First-principles data

According to rVV10, Cs2Os4O11N in P1, No. 1 (widely separated impurity pair) has a density of states within about 0.4 eV of the Fermi level of 0.549 states/eV per atom.
At the DFT-PBEsol level, a neutral missing sulfur atom in a sheet of SnS2 (36-site supercell) shows an ionization potential of 5.8 eV.
At the DFT-PBE level, Ga7AsP3Sb3 in R3, No. 146 shows a volume of 25 Å³ per atom.
At the DFT-r2SCAN level, Ti2GeSi3 in C2, No. 5 shows a density of states within about 0.4 eV of the Fermi level of 0.332 states/eV per atom.
At the DFT (LDA) level, a 2D form of SnMoS4 in C2/m, No. 12 (2 layers thick) shows a work function of 6.2 eV.
According to PBE+D3(BJ), a 2D form of Janus PtSSe in P3m1, No. 156 (layer count 1) has a calculated smallest direct gap of 1.655 eV.
At the DFT (LDA) level, zinc-blende SiGe(110) in F-43m, No. 216 (slab thickness 17.8 Å, H-passivated) shows a calculated band gap of 0.7 eV. In experiments on Si0.5Ge0.5 (alloy, amorphous), the optical gap is 1.45 eV (film, hydrogenated a-Si,Ge:H, about 50 at.% Ge, glow discharge, Tauc plot).
According to PET-OMat-S (machine-learned potential), Hg4ZnSe5 in R3m, No. 160 has a lowest optical phonon at the zone centre (negative if imaginary) of 19.30 cm⁻¹.
According to DFT-PBE, a neutral missing carbon atom in Si4GeC3 in P-43m, No. 215 (32-atom supercell, elemental reference states) has a defect formation energy of -0.9 eV.
At the SevenNet-0+D3(BJ) (machine-learned potential) level, a neutral Ga vacancy (site 1 of 2) in InGaAl2N4 in Cm (32-atom cell, from the pure elements) shows a defect formation energy of 7.5 eV.
According to DFT-PBE, BiSbP2O10 in P-1, No. 2 has a hole mass (harmonic mean over directions) of 2.615 m_e.
According to DFT-r2SCAN, BaPd2BiAs in P4mm, No. 99 has a volume of 25 Å³ per atom.
According to MACE-MPA-0+D3(BJ) (machine-learned potential), wurtzite GaP in P63mc has a volume of 20 Å³ per atom. In experiments on GaP (F-43m), the volume is 20.24 Å³/atom (diffraction).
According to DFT-PBEsol, a neutral missing yttrium atom in B2 YCu (32-site supercell) has a density of states within about 0.4 eV of the Fermi level of 0.720 states/eV per atom.
According to DFT-r2SCAN, Ni2Cu3(001) in C2/m, No. 12 (3.9 Å thick film) has a calculated band gap of 0.0 eV.
At the DFT-PBEsol level, IrPdGe(100) in P4/nmm, No. 129 (9.6 Å thick film) shows a work function of 5.0 eV.
At the DFT-r2SCAN level, the (100) surface of In5P4As in Imm2 (4.2 Å film) shows an electron affinity of 3.5 eV.
At the DFT-PBE level, the (001) surface of Ta2NbGe6 in C222 (13.6 Å film) shows a surface energy of 1.8 J/m².
At the DFT-PBEsol level, WMoGe2Si2 in Amm2 shows a density of states within about 0.4 eV of the Fermi level of 0.201 states/eV per atom.
According to PBE+D3(BJ), a 2D form of Cu2WS2Se2 in Fmm2, No. 42 (layer count 1) has a hole mass (harmonic mean over directions) of 0.506 m_e.
At the HSE06@PBE level, MgZnO2(11-20) in P-6m2, No. 187 (7.0 Å thick film) shows a calculated band gap of 3.0 eV. In the lab, MgZnO2 (alloy, P63mc) shows a band gap of 4.5 eV (film).
According to MACE-MPA-0 (machine-learned potential), a neutral germanium self-interstitial in Si5GeN8 in Pm, No. 6 (28-atom supercell, elemental reference states) has a defect formation energy of 4.1 eV.
At the DFT-r2SCAN level, Ti2NbN3(001) in Immm, No. 71 (13.6 Å thick film) shows a work function of 3.4 eV.
According to DFT (LDA), neutral gallium on the indium site in InGaO3 in R32, No. 155 (40-atom supercell, elemental reference states) (remark: doubtful: it includes the strain energy of another functional's geometry) has a defect formation energy of -0.3 eV.
At the DFT-PBEsol level, AcN(10-10) in P63mc, No. 186 (7.3 Å thick film) shows a calculated band gap of 0.2 eV.
According to DFT-PBEsol, a neutral missing titanium atom in cubic Ti3Sb (32-site supercell) has a mean outward shift of the defect site's first shell of neighbours of 0.007 Å and a largest shift of a host atom of 0.220 Å.
At the optB88-vdW level, SnSSe in Cm (remark: doubtful: it includes the strain energy of another functional's geometry) shows an energy of formation of -0.4 eV per atom.
At the DFT-PBE level, a neutral missing zinc atom (3-fold site) in a sheet of Zn2PI (36-atom supercell, elemental reference states) (remark: doubtful) shows a defect formation energy of 2.6 eV.
At the DFT-PBEsol level, a neutral Se vacancy (3-fold site) in Sb4Se3Te3 in P-1 (30-atom cell) shows a mean outward shift of the defect site's first shell of neighbours of -0.145 Å and a largest shift of a host atom of 0.579 Å.
At the DFT-PBE level, Ge substituting for As (next to 4 Ga) in Ga3AlAs4 in Amm2 (12.5% Ge) shows a calculated widest gap near the Fermi level of 0.393 eV and a calculated gap between filled and empty levels of 0.000 eV. In the lab, Ga0.75Al0.25As (alloy, F-43m) shows a band gap of 1.81 eV (film, 300 K, direct, reflectivity).
According to DFT-r2SCAN, spinel Zn2SnO4 in Fd-3m, No. 227 has a lattice constant a of 8.658 Å. As measured, it has a = 8.65 Å (H1_1 (spinel type), diffraction).
According to DFT-r2SCAN, ZrMoIr2Si2 in Pmn21, No. 31 has an energy of formation of -0.9 eV per atom.